KH2PO3S (Cm): calculated and measured properties

### Volume
| source | value | notes |
|---|---|---|
| PET-OMat-S+D3(BJ) (machine-learned potential) | 14.12 Å³/atom | calculated |
| MACE-MPA-0 (machine-learned potential) | 15.19 Å³/atom | calculated |
| PET-MAD-S 1.6 (machine-learned potential) | 14.33 Å³/atom | calculated |
| DFT (LDA) | 13.21 Å³/atom | calculated |
| MS0 | 14.62 Å³/atom | calculated |
| r2SCAN0 | 14.25 Å³/atom | calculated |
| WC | 14.41 Å³/atom | calculated |
| DFT-r2SCAN | 14.34 Å³/atom | calculated |
| PET-OMat-S (machine-learned potential) | 15.12 Å³/atom | calculated |
| DFT-HSE06 | 14.78 Å³/atom | calculated |
| optB88-vdW | 13.93 Å³/atom | calculated |
| DFT-PBE | 15.21 Å³/atom | calculated |
| LAK | 14.06 Å³/atom | calculated |
| DFT-PBEsol | 14.14 Å³/atom | calculated |
| measured | 14.40 Å³/atom | 293 K, diffraction |